DFT results

According to LDA, NaMoS3 (space group #221) (at 3 GPa) has a cell length a of 4.614 Å, a density of 3.636 g/cm3, an average nearest-neighbor distance of 2.498 Å, a shortest S–neighbor distance in the first coordination shell of 2.307 Å, a first-shell S bond distance (max.) of 2.307 Å and a dilatation ΔV/V of -2.849 %.
According to PBEsol, GaN (+2.4% biaxial strain in the (11-20) plane) has a cell length a of 3.229 Å, a unit cell dimension c of 5.308 Å, a density of 5.915 g/cm3, an average nearest-neighbor distance of 1.959 Å, a shortest Ga–neighbor distance in the first coordination shell of 1.959 Å and a first-shell Ga bond distance (max.) of 1.986 Å. Experimentally, unstrained GaN (P63mc) has a = 3.189, c = 5.185 Å (300 K). Experimentally, unstrained GaN (wurtzite, P63mc) has a density of 6.085 g/cm³.
At the PBE level, trigonal AlB$_2$P$_2$Sb (space group P3m1, No. 156) shows a cell length a of 3.618 Å, a unit cell dimension c of 9.010 Å, a density of 3.777 g/cm3, an average nearest-neighbor distance of 2.136 Å, a shortest P–neighbor distance in the first coordination shell of 1.968 Å and a first-shell P bond distance (max.) of 2.390 Å.
At the PBEsol level, hexagonal Ni$_2$LaSi$_3$ (space group P6/mmm, No. 191) (+1.6% biaxial strain in the (0001) plane) shows a cell length a of 5.274 Å, a unit cell dimension c of 3.773 Å, a density of 6.221 g/cm3, an average nearest-neighbor distance of 2.528 Å, a shortest La–neighbor distance in the first coordination shell of 3.045 Å and a first-shell La bond distance (max.) of 3.243 Å.
According to PBEsol, Li7Mg (space group P-6m2) has a cell length a of 6.090 Å, a unit cell dimension c of 5.043 Å, a density of 0.747 g/cm3 and an average nearest-neighbor distance of 3.036 Å.
According to PBEsol, monoclinic B$_4$N$_3$P (space group Cm, No. 8) (-1.5% biaxial strain in the (001) plane) has a cell length a of 10.06 Å, a unit cell dimension b of 2.664 Å, a unit cell dimension c of 4.757 Å, a density of 3.394 g/cm3, an average nearest-neighbor distance of 1.611 Å and a shortest P–neighbor distance in the first coordination shell of 1.791 Å.
At the PBEsol level, tetragonal Pt$_5$CoFe$_4$ (space group P4/mmm, No. 123) shows a cell length a of 2.676 Å, a unit cell dimension c of 18.62 Å, a density of 15.66 g/cm3 and an average nearest-neighbor distance of 2.650 Å.
According to r2SCAN, rhombohedral GaBN$_2$ (space group R3m, No. 160) has a cell length a of 2.894 Å, a unit cell dimension c of 14.30 Å, a density of 5.215 g/cm3, an average nearest-neighbor distance of 1.651 Å, a shortest B–neighbor distance in the first coordination shell of 1.495 Å and a first-shell B bond distance (max.) of 1.495 Å.
According to PBE, orthorhombic NiCoW$_2$ (space group Pmmm, No. 47) (+0.75% biaxial strain in the (001) plane) has a cell length a of 2.690 Å, a unit cell dimension b of 3.761 Å, a unit cell dimension c of 5.305 Å, a density of 15.02 g/cm3, an average nearest-neighbor distance of 2.640 Å and a shortest Co–neighbor distance in the first coordination shell of 2.652 Å.
According to PBEsol, cubic double perovskite NbYBa$_2$O$_6$ has a cell length a of 8.409 Å, a density of 6.171 g/cm3, an average nearest-neighbor distance of 2.208 Å, a shortest Ba–neighbor distance in the first coordination shell of 2.975 Å and a first-shell Ba bond distance (max.) of 2.975 Å. When it is measured, a = 8.434 Å (295 K, powder XRD) and the density is 6.11 g/cm³.
According to PBE, Co3ZnC (space group Pm-3m) has a cell length a of 3.733 Å, a density of 8.114 g/cm3 and an average nearest-neighbor distance of 2.021 Å.
At the PBEsol level, MnCoTe2 (space group Pmma) shows a cell length a of 5.284 Å, a unit cell dimension b of 3.886 Å, a unit cell dimension c of 6.923 Å, a density of 8.622 g/cm3, an average nearest-neighbor distance of 2.594 Å and a shortest Te–neighbor distance in the first coordination shell of 2.568 Å.
According to PBEsol, NaTa3O8 (space group Pmmn) (+2.4% uniaxial strain along [010]) has a cell length a of 3.786 Å, a unit cell dimension b of 8.975 Å, a unit cell dimension c of 10.18 Å, a density of 6.660 g/cm3, an average nearest-neighbor distance of 1.905 Å and a shortest Ta–neighbor distance in the first coordination shell of 1.772 Å.
At the PBE level, rhombohedral Ge$_2$Si$_3$ (space group R3m, No. 160) (-2.4% biaxial strain in the (0001) plane) shows a cell length a of 3.847 Å, a unit cell dimension c of 48.72 Å, a density of 3.662 g/cm3, an average nearest-neighbor distance of 2.374 Å, a shortest Ge–neighbor distance in the first coordination shell of 2.377 Å and a first-shell Ge bond distance (max.) of 2.474 Å.
At the PBE+D3(BJ) level, hexagonal MoTaS$_4$ (space group P-6m2, No. 187) (+1% biaxial strain in the (0001) plane) shows a cell length a of 3.260 Å, a unit cell dimension c of 11.96 Å, a density of 6.109 g/cm3, an average nearest-neighbor distance of 2.442 Å, a shortest Ta–neighbor distance in the first coordination shell of 2.459 Å and a first-shell Ta bond distance (max.) of 2.459 Å.
According to r2SCAN, hexagonal Pt$_3$Ru$_5$ (space group P-6m2, No. 187) has a cell length a of 2.726 Å, a unit cell dimension c of 17.73 Å, a density of 15.87 g/cm3, an average nearest-neighbor distance of 2.652 Å, a shortest Pt–neighbor distance in the first coordination shell of 2.726 Å and a first-shell Pt bond distance (max.) of 2.878 Å.
At the PBE level, tetragonal NiCoFe (space group I4mm, No. 107) shows a cell length a of 2.868 Å, a unit cell dimension c of 8.307 Å, a density of 8.434 g/cm3 and an average nearest-neighbor distance of 2.424 Å.
According to LDA, CsK2 (space group P63/mmc) (remark: doubtful) has a cell length a of 8.511 Å, a unit cell dimension c of 14.34 Å and an average nearest-neighbor distance of 4.487 Å. As measured, CsK2 (P63/mmc) has a = 9.07, c = 14.76 Å (C14 Laves (MgZn2 type)).
According to PBEsol, trigonal CrMo$_2$Hf$_3$N$_6$ (space group P3m1, No. 156) (remark: not the ground state) has a cell length a of 2.956 Å, a unit cell dimension c of 16.72 Å, a density of 11.33 g/cm3 and an average nearest-neighbor distance of 2.180 Å.
At the PBEsol level, rhombohedral NiRuSi$_4$ (space group R-3m, No. 166) shows a cell length a of 3.867 Å, a unit cell dimension c of 19.42 Å, a density of 5.391 g/cm3 and an average nearest-neighbor distance of 2.355 Å.
At the PBEsol level, BaPbTi2O6 (space group Amm2) (at 6 GPa) shows a cell length a of 7.799 Å, a unit cell dimension b of 5.551 Å, a unit cell dimension c of 5.571 Å, a density of 7.383 g/cm3, an average nearest-neighbor distance of 2.044 Å and a shortest Pb–neighbor distance in the first coordination shell of 2.529 Å.
At the PBE level, orthorhombic ZnCdCa (space group Ima2, No. 46) (+3% biaxial strain in the (001) plane) shows a cell length a of 4.928 Å, a unit cell dimension b of 8.256 Å, a unit cell dimension c of 7.346 Å, a density of 4.842 g/cm3, an average nearest-neighbor distance of 2.918 Å and a shortest Cd–neighbor distance in the first coordination shell of 2.811 Å.
At the r2SCAN level, trigonal ZnHgS$_2$ (space group P3m1, No. 156) shows a cell length a of 3.970 Å, a unit cell dimension c of 19.88 Å, a density of 6.060 g/cm3, an average nearest-neighbor distance of 2.397 Å, a shortest Zn–neighbor distance in the first coordination shell of 2.314 Å and a first-shell Zn bond distance (max.) of 2.401 Å.
At the PBE level, hexagonal Mn$_3$PrAs$_2$ (space group P6/mmm, No. 191) shows a cell length a of 5.444 Å and a unit cell dimension c of 3.833 Å.